Ge2Sn(101) surface in I41/amd, 8.2 Å thick hydrogen-passivated film by N12 => ionisation energy 4.17 eV
Cs3O4Ta(100) surface in I-42m, 9.2 Å thick film by DFT (PBEsol) => ionisation energy 4.41 eV
tolovkite (IrSSb), (001) face, 6.0 Å thick film by DFT (r2SCAN) => ionisation energy 5.05 eV
NO2Tl(10-10) surface in P3121, 11.1 Å thick film by hybrid DFT (HSE06) => ionisation energy 6.06 eV
Bi3S6Sb, film, in (110) orientation,, ca. 8 Å thick, in the ordered crystal's own setting, outermost S sites occupied by Se by HSEsol => ionisation energy 5.57 eV
AlGa2InO6(11-20) surface in R-3, 7.8 Å thick film by DFT (PBEsol) => ionisation energy 7.29 eV
AgFPbSe(100) surface in P4/nmm, 4.1 Å thick film by hybrid DFT (HSE06) => ionisation energy 5.23 eV
Cd2Hg2SSe3(11-20) surface in P3m1, 6.4 Å thick film by hybrid DFT (HSE06) => ionisation energy 6.30 eV
ScBiSe3 in P21/m, (010) surface, 7.9 Å film by DFT (PBEsol) => ionisation energy 5.56 eV
MnO2, film, in (001) orientation,, ~10 Å thick, outermost O replaced by S by DFT (r2SCAN) => ionisation energy 6.08 eV
scheelite GdNbO4(001) surface, 11.0 Å thick film by DFT (PBEsol) => ionisation energy 7.13 eV
S3Zr in P21/m, two-dimensional (2D) nanosheet, 1-layer slab by MS-PBEl => ionisation energy 6.08 eV
Ge2STe in P21/m, (010) surface, 4.0 Å film by DFT (r2SCAN) => ionisation energy 4.80 eV
Mg3S2Se(010) surface in Immm, 5.3 Å thick film by TASK => ionisation energy 5.40 eV
Li2MgN2Zn(11-20) surface in R3m, 3.5 Å thick film by hybrid DFT (HSE06) => ionisation energy 3.69 eV
NaAgF2 in C2/m, (100) surface, 10.9 Å film by DFT (r2SCAN) => ionisation energy 6.05 eV
HgS3Zn2(110) surface in P21, 11.4 Å thick film by r2SCAN+D3(BJ) => ionisation energy 6.21 eV
Mo3S4Se6W2 in Cm, two-dimensional (2D) nanosheet, 1-layer slab by r2SCAN+D3(BJ)-ATM => ionisation energy 5.66 eV
InBi in P63mc, (11-20) surface, 4.7 Å film by WC => ionisation energy 4.48 eV
α-O5V2(100) surface, 5.3 Å thick film by SG4 => ionisation energy 8.15 eV
BiCaIO2(110) surface in Cmcm, 15.7 Å thick film by DFT (PBEsol) => ionisation energy 5.24 eV
CrCu2S4 in P-42m, two-dimensional (2D) nanosheet, 1-layer slab by HISS => ionisation energy 6.26 eV
Hg2STe2Zn(11-20) surface in P3m1, 6.5 Å thick film by hybrid DFT (HSE06) => ionisation energy 5.77 eV
β-Ag2CdI4(101) surface in I-42m, 5.7 Å thick film by TASK => ionisation energy 6.32 eV
inverse trirutile Cr2O6Te(001) surface, 18.3 Å thick film by HSE03 => ionisation energy 8.21 eV
La2OS2(010) surface in Cmc21, 22.9 Å thick film by DFT (PBEsol) => ionisation energy 4.71 eV
AgHgSI in P212121, (010) surface, 11.3 Å film by DFT (LDA) => ionisation energy 6.02 eV
Hg2MgS3(010) surface in Imm2, 6.1 Å thick film by DFT (PBEsol) => ionisation energy 6.03 eV
Cu2S3Sn(010) surface in Imm2, 5.7 Å thick film by hybrid DFT (HSE06) => ionisation energy 5.84 eV [expt.: Cu2S3Sn (Cc): ionisation energy = 5.18 eV (powder, photoemission yield spectroscopy)]
monoclinic Ba2BiO6Sb(010) surface, 12.0 Å thick film by DFT (r2SCAN) => ionisation energy 5.23 eV
As2Cd2KRb(11-20) surface in P-3m1, 11.3 Å thick film by DFT (r2SCAN) => ionisation energy 3.98 eV
AlCdCuTe3(010) surface in Cm, 6.5 Å thick film by SOGGA => ionisation energy 4.89 eV